| Crystal | Space group | Case | Functional | Remark | Result | expt. |
|---|---|---|---|---|---|---|
| In2TeSe | R3m | - | PET-MAD-S 1.6+D3(BJ) (machine-learned potential) | - | average volume per atom 32.2 Å3/atom | - |
| Ba2ZrSnO6 | P4/mmm | -2.4% biaxial strain in the (110) plane | DFT-PBEsol | - | energy relative to the unstrained structure 19.36 meV per atom; mean in-plane stress σ_∥ (positive = tensile) -9.187 GPa | - |
| rhombohedral AlScO3 | R3c | - | DFT-PBEsol | doubtful | effective mass of electrons 2.74 m0 | - |
| trigonal Ga4N3Sb | P3m1 | under an applied pressure of 1 GPa | DFT (LDA) | - | D(E) averaged from about 0.2 eV below to about 0.2 eV above E_F 0.139 states/eV per atom | - |
| tetragonal NiNaTlF4 | I4mm | - | SevenNet-0 (machine-learned potential) | - | minimum optical phonon frequency ω_min at the Γ point (imaginary modes negative) -32.95 cm-1 | - |
| rhombohedral ordered In0.25Al0.75P | R3m | - | CHGNet 0.3.0 (machine-learned potential) | - | average volume per atom 22.0 Å3/atom | - |
| hexagonal MnSe | P63/mmc | +0.5% biaxial strain parallel to (10-10) | DFT-PBEsol | - | net magnetic moment μ 0.00 μB per atom | - |
| RuNi3Ge2Si2 | Pm | - | revTPSS | - | calculated band gap E_g 0.00 eV | - |
| CoMnP | P-62m | - | DFT (LDA) | - | D(E) averaged from about 0.2 eV below to about 0.2 eV above E_F 0.804 states/eV per atom; spin polarization around the Fermi energy -4.66 %; maximum atom-resolved spin moment 2.312 μB | - |
| tetragonal Sn13Ni4Ca7 | P4/m | - | DFT-PBE | - | average volume per atom 24.5 Å3/atom | volume = 24.01 Å³/atom (diffraction) |
| BAs | P63/mmc | - | DFT (LDA) | doubtful | C44 7.08 GPa; ν_VRH 0.233 | BAs (cubic, F-43m): Poisson's ratio = 0.22 |
| MoTiTe4 | - | 2D sheet, uniaxially strained by -1% along a shortest lattice vector | SevenNet-l3i5 (machine-learned potential) | doubtful: it relaxed to a cell whose proportions differ from the given one's by over 8% | energy relative to the unstrained structure 0.257 meV per atom; in-plane uniaxial stress (+ tensile, − compressive) -0.216 N/m | - |
| tetragonal ThSbSe | P4/nmm | - | optB88-vdW | - | D(E) averaged from about 0.2 eV below to about 0.2 eV above E_F 0.462 states/eV per atom | - |
| rhombohedral TiMn3Cs2F12 | R-3m | - | PBE+U | - | unit cell dimension a 7.675 angstrom; cell parameter along the c axis 19.34 angstrom | - |
| monoclinic Si5C3 | Pm | under an applied pressure of 3 GPa | LAK | - | D(E) averaged from about 0.2 eV below to about 0.2 eV above E_F 0.219 states/eV per atom | - |
| hexagonal MnTe | P63/mmc | - | DFT-PBEsol | doubtful | D(E) averaged from about 0.2 eV below to about 0.2 eV above E_F 0.353 states/eV per atom | - |
| rhombohedral ZrHfCN | R3m | - | DFT (LDA) | - | average volume per atom 11.8 Å3/atom | - |
| trigonal ordered Zr0.5Ti0.5Te2 | P-3m1 | - | DFT-PBE | doubtful: it includes the strain energy of another functional's geometry | E_f -0.79 eV atom⁻¹ | - |
| tetragonal NbAs | I41md | at the lattice parameters of NbP | SCAN | - | calculated band gap E_g 0.00 eV | unstrained NbAs (I41md): band gap = 0 eV (a metal, no gap) |
| rhombohedral PtNi3 | R-3m | at the lattice parameters of Ni3Fe | DFT-PBEsol | - | net magnetic moment μ 0.50 μB per atom | unstrained Ni0.75Pt0.25 (alloy): saturation moment per atom = 0.44 μB |
| monoclinic NiPt3GeSi3 | Pm | - | PET-OMat-S (machine-learned potential) | - | Voigt–Reuss–Hill shear modulus 59.06 GPa; Young's modulus (Voigt–Reuss–Hill average) 157.6 GPa; ν_VRH 0.334; isotropic aggregate V_P 4.619 km s⁻¹; polycrystalline transverse sound velocity 2.304 km s⁻¹; θ_D^el 312.5 K | - |
| rhombohedral Sn2V3Nb3 | R32 | -0.8% biaxial strain parallel to (0001) | DFT (LDA) | - | unit cell dimension a 7.169 angstrom; cell parameter along the c axis 8.663 angstrom; ρ 8.642 g/cm3; nearest-neighbor distance averaged over all atoms 2.591 angstrom; shortest Nb–neighbor distance in the first coordination shell 2.525 angstrom; longest Nb bond length in the first coordination shell 3.149 angstrom | - |
| trigonal GaAuSeTe | P3m1 | - | PBE+D3(BJ) | - | ρ 7.283 g/cm3; nearest-neighbor distance averaged over all atoms 2.553 angstrom; unit cell dimension a 4.244 angstrom; cell parameter along the c axis 27.67 angstrom; average distance from the Au site to its 4 nearest neighbors 2.516 angstrom | - |
| CdHgS2 | R3m | - | DFT-PBE | - | minimum optical phonon frequency ω_min at the Γ point (imaginary modes negative) 30.81 cm-1 | - |